Calculated properties

ZrInAl2 (space group I-4m2) was studied in DFT-PBEsol, where its compression modulus equals 101 GPa.
copper(I) oxide (space group Fm-3m) was studied in DFT-HSE06, where its V/N equals 11.2 Å^3/atom. When Cu2O (Pn-3m) is measured, the volume is 12.96 Å³/atom (diffraction).
Within DFT (LDA), GaAlSeS (space group P3m1) is found to have a V/N of 22.3 Å^3/atom.
Ba2P (space group I41/amd) was studied in r²SCAN+SOC, where its formation energy per atom equals -0.98 eV per atom.